First-principles data

PBE gives Sn2GeSi3N8 (Pm) a calculated largest gap near E_F of 1.801 eV and a calculated HOMO-LUMO gap of 1.801 eV.

HSE06@PBE predicts that orthorhombic zirconium germanate (Cmmm) has a calculated largest gap near E_F of 3.225 eV and a calculated HOMO-LUMO gap of 3.225 eV.

rev-vdW-DF2 predicts that a neutral S vacancy (next to 1 Mo and 2 W) in WMoS4 (Pmma) (24-atom cell) has a calculated largest gap near E_F of 0.387 eV and a calculated HOMO-LUMO gap of 0.387 eV. When undoped WMoS4 (alloy, P63/mmc) is measured, the band gap is 1.4 eV (photoluminescence at ambient conditions).

r2SCAN predicts that the neutral point defect Zn_Hg in trigonal mercury zinc sulfide HgZnS₂ (P3m1) (36 atoms per supercell) has a calculated largest gap near E_F of 0.931 eV and a calculated HOMO-LUMO gap of 0.931 eV.

PBEsol+D3 predicts that the point defect Si_Ge in zinc metagermanate ilmenite (1 in every 8 substituted) has a calculated largest gap near E_F of 2.242 eV and a calculated HOMO-LUMO gap of 2.242 eV.

HSEsol gives Cl substituting for O (site 1 of 2) in ScBi2FeO6 (R3) (4.17% Cl) (remark: not the ground state) a calculated largest gap near E_F of 1.500 eV, a calculated HOMO-LUMO gap of 0.604 eV, a total magnetic moment per cell of 19 μ_B and a maximum local spin moment of 3.890 μ_B.

PBE predicts that a neutral O interstitial in NaCrO2 (C2/m) (32-atom cell) has a calculated largest gap near E_F of 1.862 eV and a calculated HOMO-LUMO gap of 1.862 eV.

HSE06@PBE predicts that the neutral point defect Vac_O in spinel cadmium gallate (28 atoms per supercell) has a calculated largest gap near E_F of 1.400 eV and a calculated HOMO-LUMO gap of 1.400 eV. In the lab, undoped CdGa2O4 (Fd-3m) shows a band gap of 3.5 eV (powder, diffuse reflectance).

r2SCAN+D4 predicts that rhombohedral zinc oxide (R3m) has a calculated largest gap near E_F of 1.181 eV and a calculated HOMO-LUMO gap of 1.181 eV. In experiments on ZnO (phase not stated), the band gap is 3.37 eV (intrinsic ZnO).

PBE0@PBE gives trigonal Cd₅ZnS₂Se₄ (P3m1) a calculated largest gap near E_F of 2.220 eV and a calculated HOMO-LUMO gap of 2.220 eV.

HSE06 gives hexagonal AlBNP (P-6m2) a calculated largest gap near E_F of 0.456 eV and a calculated HOMO-LUMO gap of 0.456 eV.

PBE predicts that trigonal magnesium zinc oxide MgZn₅O₆ (P3m1) has a calculated largest gap near E_F of 0.859 eV and a calculated HOMO-LUMO gap of 0.859 eV.

HSE06 gives a neutral Ga vacancy in zinc-blende GaAs (F-43m) (54-atom cell) a calculated largest gap near E_F of 0.804 eV, a calculated HOMO-LUMO gap of 0.147 eV and a maximum local spin moment of 0.252 μ_B. Experimentally, undoped GaAs (ZnS type, F-43m) has a band gap of 1.35 eV (298 K).

HSE06@PBE predicts that the point defect Se_Br in trigonal Mg₄AsBr₃Cl₂ (P31m) (1 in every 9 substituted) (remark: doubtful) has a calculated largest gap near E_F of 1.464 eV.

HSE06 gives a neutral Te vacancy in CdHgSeTe (P3m1) (36-atom cell) a calculated largest gap near E_F of 1.354 eV and a calculated HOMO-LUMO gap of 1.354 eV.

PBE+D3(BJ) predicts that orthorhombic tungsten molybdenum sulfide W₃MoS₈ (Imm2) has a calculated largest gap near E_F of 0.847 eV and a calculated HOMO-LUMO gap of 0.847 eV. Experimentally, Mo0.25W0.75S2 (alloy, P63/mmc) has a band gap of 2.27 eV (1 layer, 300 K, scanning tunnelling spectroscopy).